compound	system	theory	calculated energy gap [eV]	experiment
hexagonal CdS	(10-10) slab, thickness t = 7.3 Å	PBE0@PBE	3.21	bulk CdS (P63mc): band gap 2.5 eV